First-principles data

NaFeO3 in Pm-3m was studied in a learned potential, on a structure that the potential relaxed and DFT didn't, where its equilibrium volume V_0 from ML force field relaxation only (no DFT relaxation) equals 10.48 A^3/atom, its MLIP formation energy (MLIP-relaxed structure, no DFT relaxation) equals -1.213 eV atom⁻¹ and its machine-learned force field energy above the hull of competing phases (MLFF-optimised geometry, not optimised by DFT) equals 270 meV per atom.
Ba2HfWO6 in Fm-3m was studied in DFT (r2SCAN), where its largest atom-resolved magnetic moment equals 0.74 Bohr magnetons, its spontaneous magnetization equals 0.00 T, its magnitude of the spin polarisation P at the Fermi energy equals 0.0 % and its E(lowest non-FM order) − E(FM) equals -72 meV per magnetic atom.
Zr2Fe3Ga in P63/mmc was studied in DFT (r2SCAN), where its magnetic moment per atom equals 0.0 μB per atom.
Measurements on TaSe3 (P21/m) find a band gap of 0 eV (a metal, no gap). tantalum triselenide in P63/mcm was studied in r2SCAN+rVV10, where its calculated band gap equals 0.0 eV.
Hg2GeS4 in I-4 was studied in DD-RSH-CAM with spin-orbit coupling, where its calculated excess of the smallest direct bandgap over the fundamental bandgap at the DD-RSH-CAM level equals 0.00 eV.
Within the learned potential PET-OMATPES, at its own relaxed structure and not DFT's, Rb3Cr4O12 in R3 is found to have a MLIP-relaxed volume of 16.63 A^3/atom, an E_f (MLIP energies, MLIP-relaxed geometries) of -2.051 eV atom⁻¹ and a machine-learned force field energy above the hull of competing phases at MLFF-optimised geometries of 65 meV per atom.
Cu2AlTe2I in I-4m2 was studied in r2SCANh, where its cell volume per atom equals 27 A^3/atom.
Experiment gives KMnBi (P4/nmm) an ordered moment of 4.5 μB (powder, for Mn, 8.5 K, neutron diffraction). Within r2SCAN+rVV10, KMnBi in P4/nmm is found to have a largest atom-resolved magnetic moment of 4.34 Bohr magnetons, a spontaneous magnetization of 0.00 T and an E(lowest non-FM order) − E(FM) of -247 meV per magnetic atom.
Within DFT (r2SCAN), TiPdGe in P21/m is found to have a modulus of rigidity (G) of 74.8 GPa and an E of 195 GPa.
Within hybrid DFT (HSE06), Cs2Tl3Mg2F9 in I4/mmm is found to have a calculated band gap of 4.9 eV.
Within r2SCAN+D4, Ge2As4Te3 in P-3m1 is found to have a ΔE_f of 0.0 eV atom⁻¹.
Lu2Pt2In in P4/mbm was studied in DFT (r2SCAN), where its ΔE_f equals -1.2 eV atom⁻¹.